Computed values

We ran PBEsol on ordered Cd0.5Zn0.5In2O4 (space group F-43m) (+1.5% [001] uniaxial strain, lateral dimensions fixed) and found that its effective mass of electrons is 0.15 m0.
We ran r2SCAN+rVV10 on a sheet of SnSb2S2Te2 (-1% biaxial strain in its plane) (remark: doubtful) and found that its E_vac − E_VBM is 4.52 eV.
We ran PBE on Ti2TaNb3N6 (space group Cm) (-1.2% biaxial strain in the (100) plane) and found that its a is 13.53 Å, its b is 3.042 Å, its unit-cell edge length c is 6.117 Å, its density is 8.651 g cm⁻³, its average distance from each atom to its closest neighbor is 2.130 Å and its shortest Ta nearest-neighbour distance is 2.123 Å.
When HfTiV2O8 (space group P2) is calculated with PBEsol, the a is 5.378 Å, the b is 5.389 Å, the unit-cell edge length c is 5.491 Å, the density is 5.448 g cm⁻³, the average distance from each atom to its closest neighbor is 1.917 Å and the angle β between the conventional lattice vectors a and c is 119.1 degrees.
When Ti3Co3SiGe2 (space group P-62c) is calculated with MACE-MPA-0 (machine-learned potential), the compression modulus is 182 GPa.
We ran GW (G0W0@PBE) on YTaO4 (space group P-4m2) (pressurized to 3 GPa) and found that its computed min. direct gap is 4.247 eV. As measured, YTaO4 (C2/c) at ambient pressure has a band gap of 5.0 eV (transmittance).
We ran PBEsol on SnGeSb4S8 (space group Cm) (on the lattice of SnGeSb4Se8) and found that its computed bandgap energy is 0.34 eV.
We ran r²SCAN on Ta3Hf3C2N (space group P3) and found that its computed bandgap energy is 0.00 eV.
When FePdAgIn (space group F-43m) is calculated with PBEsol (remark: without LO-TO splitting), the maximum zone-center phonon frequency (no LO-TO splitting) is 173 1/cm.
When ordered Zr0.25Ti0.75O2 (space group Cm) (biaxially strained by +3% in the (010) plane) is calculated with PBEsol, the largest Ti–ligand distance in the first coordination shell is 2.206 Å and the strain component in the direction normal to (010) is -2.368 %.
We ran HSE06 on ordered Ga0.5Al0.5As0.5Sb0.5 (space group P3m1) (biaxially strained by -1% in the (0001) plane) and found that its computed min. direct gap is 1.200 eV.
We ran PBEsol on Na2KBiF6 (space group Fm-3m) and found that its m_h* (harmonic average over directions) is 1.699 m0.
When CsGaOSe (space group Pmm2) is calculated with MACE-MPA-0 (machine-learned potential), the volume is 26.2 Å³/atom.
When Pd3Nb2S8 (space group Pbam) is calculated with BLYP (remark: doubtful: it includes the strain energy of another functional's geometry), the enthalpy of formation is -0.65 eV atom⁻¹.
When TiMn2 (space group P63/mmc) (biaxially strained by -1% in the (0001) plane) is calculated with SevenNet-0 (machine-learned potential), the volume is 12.6 Å³/atom. Measurements on unstrained TiMn2 (P63/mmc) find a volume of 13.38 Å³/atom (diffraction).
When CsReS4 (space group I41/amd) is calculated with PBEsol (remark: doubtful), the average high-frequency dielectric constant is 5.673 and the orientationally averaged refractive index in the long-wavelength limit is 2.382.